Simulation summary

r²SCAN gives Ca$_2$Ni$_2$O$_5$ (Pbam) a largest atomic magnetic moment of 0.79 μ_B, a saturation magnetic polarisation J$_s$ of 0.00 T, a magnitude of the spin polarization at the Fermi level of 0.00 % and an E(lowest non-FM order) − E(FM) of -9 meV per magnetic atom.

r²SCAN gives Ba$_2$GdO$_3$F (P4/nmm) a largest atomic magnetic moment of 6.81 μ_B, a saturation magnetic polarisation J$_s$ of 0.00 T and an E(lowest non-FM order) − E(FM) of -1 meV per magnetic atom.

Experimentally, NiFe2O4 (inverse spinel, Fd-3m) has an ordered moment of 4.86 μB (for Fe, tetrahedral A site, neutron diffraction). Experimentally, NiFe2O4 (spinel, Fd-3m) has a saturation magnetisation of 0.34 T (saturation). r2SCAN+U predicts that B-site ordered inverse spinel nickel ferrite (P4$_1$22) has a largest atomic magnetic moment of 3.94 μ_B, a saturation magnetic polarisation J$_s$ of 0.32 T and an E(lowest non-FM order) − E(FM) of -208 meV per magnetic atom.

Measurements on Fe2AlB2 (Cmmm) find an ordered moment of 1.22 μB (for Fe, 5 K, SQUID saturation magnetization per Fe atom) and a net moment of 0.48 μB/atom (at 2 K, by magnetometry, on a single crystal). r²SCAN predicts that Fe2AlB2 (Cmmm) has a largest atomic magnetic moment of 1.56 μ_B, a saturation magnetic polarisation J$_s$ of 0.77 T, a magnitude of the spin polarization at the Fermi level of 77 % and an E(lowest non-FM order) − E(FM) of 14.7 meV per magnetic atom.

r²SCAN gives SrAg$_7$FeV$_7$F$_{48}$ (C2/m) (remark: the magnetic order is undecided) a largest atomic magnetic moment of 3.34 μ_B, a saturation magnetic polarisation J$_s$ of 0.05 T and an E(lowest non-FM order) − E(FM) of 0.0 meV per magnetic atom.

r2SCAN+U predicts that CsRbV$_2$F$_6$ (P6$_3$/mmc) has a largest atomic magnetic moment of 2.24 μ_B, a saturation magnetic polarisation J$_s$ of 0.00 T and an E(lowest non-FM order) − E(FM) of -94 meV per magnetic atom.

r2SCAN+U predicts that Ti$_4$W$_6$O$_{25}$ (Cmmm) (remark: the magnetic order is undecided) has a largest atomic magnetic moment of 0.13 μ_B, a saturation magnetic polarisation J$_s$ of 0.01 T and a magnitude of the spin polarization at the Fermi level of 3 %.

HSE06 predicts that GaCrV$_3$MoO$_9$ (P321) (remark: the magnetic order is undecided) has a largest atomic magnetic moment of 2.44 μ_B and a saturation magnetic polarisation J$_s$ of 0.00 T.

r²SCAN predicts that Mn$_4$Co$_4$Ni$_4$GeSi$_3$ (P4mm) has a largest atomic magnetic moment of 3.46 μ_B, a saturation magnetic polarisation J$_s$ of 1.32 T, a magnitude of the spin polarization at the Fermi level of 20 % and an E(lowest non-FM order) − E(FM) of 59 meV per magnetic atom.

r2SCAN+rVV10 gives GdAg$_{11}$GaAs$_3$Se$_{16}$ (Cm) (remark: the magnetic order is undecided) a largest atomic magnetic moment of 6.98 μ_B, a saturation magnetic polarisation J$_s$ of 0.10 T and an E(lowest non-FM order) − E(FM) of -2 meV per magnetic atom.

r²SCAN predicts that CrV2MoN5 (P63mc) has a largest atomic magnetic moment of 1.37 μ_B, a saturation magnetic polarisation J$_s$ of 0.00 T, a magnitude of the spin polarization at the Fermi level of 0.00 % and an E(lowest non-FM order) − E(FM) of -65.2 meV per magnetic atom.

r2SCAN+rVV10 gives MnBeZn$_4$In$_{12}$Sn$_6$Sb$_{24}$ (P1) a largest atomic magnetic moment of 4.25 μ_B, a saturation magnetic polarisation J$_s$ of 0.00 T and an E(lowest non-FM order) − E(FM) of -4 meV per magnetic atom.

r²SCAN predicts that Pr$_3$Nd$_2$Ge$_3$ (P6$_3$/mcm) (remark: 4f moments left out; the magnetic order is undecided) has a largest atomic magnetic moment of 0.08 μ_B, a saturation magnetic polarisation J$_s$ of 0.04 T, a magnitude of the spin polarization at the Fermi level of 4 % and an E(lowest non-FM order) − E(FM) of 1 meV per magnetic atom.

r²SCAN gives MnGe$_2$O$_6$ (Pbcn) a largest atomic magnetic moment of 2.45 μ_B, a saturation magnetic polarisation J$_s$ of 0.00 T and an E(lowest non-FM order) − E(FM) of -4 meV per magnetic atom.

r2SCAN+U+rVV10 gives NiCr$_2$O$_7$ (nickel dichromate) (P2$_1$) a largest atomic magnetic moment of 1.65 μ_B, a saturation magnetic polarisation J$_s$ of 0.00 T and an E(lowest non-FM order) − E(FM) of -1.2 meV per magnetic atom.

r²SCAN predicts that Mg$_{11}$Zn$_4$TiS$_{16}$ (Fmm2) (remark: the magnetic order is undecided) has a largest atomic magnetic moment of 1.37 μ_B, a saturation magnetic polarisation J$_s$ of 0.04 T, a magnitude of the spin polarization at the Fermi level of 85 % and an E(lowest non-FM order) − E(FM) of 2 meV per magnetic atom.

r²SCAN gives Li$_3$Fe$_6$Ge$_4$ (Immm) a largest atomic magnetic moment of 2.50 μ_B, a saturation magnetic polarisation J$_s$ of 0.00 T, a magnitude of the spin polarization at the Fermi level of 0.00 % and an E(lowest non-FM order) − E(FM) of -41.2 meV per magnetic atom.

r²SCAN gives LaUSe$_2$ (R$\bar{3}$m) (remark: the magnetic order is undecided) a largest atomic magnetic moment of 2.72 μ_B, a saturation magnetic polarisation J$_s$ of 0.34 T, a magnitude of the spin polarization at the Fermi level of 19 % and an E(lowest non-FM order) − E(FM) of 0.0 meV per magnetic atom.

r²SCAN predicts that Ag8Al7TcF32 (P-1) (remark: the magnetic order is undecided) has a largest atomic magnetic moment of 1.17 μ_B, a saturation magnetic polarisation J$_s$ of 0.04 T and an E(lowest non-FM order) − E(FM) of 0.0 meV per magnetic atom.

r²SCAN predicts that LuNi$_4$ (P3$_1$12) (remark: the magnetic order is undecided) has a largest atomic magnetic moment of 0.42 μ_B, a saturation magnetic polarisation J$_s$ of 0.21 T, a magnitude of the spin polarization at the Fermi level of 52 % and an E(lowest non-FM order) − E(FM) of 2 meV per magnetic atom.

r2SCAN+U+rVV10 gives CaNi$_9$O$_{10}$ (P4/mmm) a largest atomic magnetic moment of 1.66 μ_B, a saturation magnetic polarisation J$_s$ of 0.00 T and an E(lowest non-FM order) − E(FM) of -100 meV per magnetic atom.

r²SCAN gives KV$_2$O$_5$ (P2$_1$/c) (remark: the magnetic order is undecided) a largest atomic magnetic moment of 0.64 μ_B, a saturation magnetic polarisation J$_s$ of 0.09 T and an E(lowest non-FM order) − E(FM) of 0.0 meV per magnetic atom.

r²SCAN predicts that ScFe (Pm$\bar{3}$m) has a largest atomic magnetic moment of 2.69 μ_B, a saturation magnetic polarisation J$_s$ of 0.51 T and a magnitude of the spin polarization at the Fermi level of 64 %.

r2SCAN+U+rVV10 gives K4Co7O14 (R3) a largest atomic magnetic moment of 1.05 μ_B, a saturation magnetic polarisation J$_s$ of 0.00 T and an E(lowest non-FM order) − E(FM) of -7 meV per magnetic atom.